DFT results

Crystal, Space group, experimental value, Functional, Remark, Result
Nb₇Ge, I4/mmm, -, PET-OMat-S (machine-learned potential), -, V/N 18.0 Å^3/atom
Cr, Im-3m, volume = 11.99 Å³/atom (diffraction), MS2, -, V/N 11.1 Å^3/atom
Zn3SiSe2F6, P-3m1, -, SevenNet-l3i5+D3(BJ) (machine-learned potential), without LO-TO splitting, maximum zone-center phonon frequency (no LO-TO splitting) 692 cm^-1
Li₃VSSe₃, R3m, -, SevenNet-0 (machine-learned potential), -, enthalpy of formation -1.01 eV atom⁻¹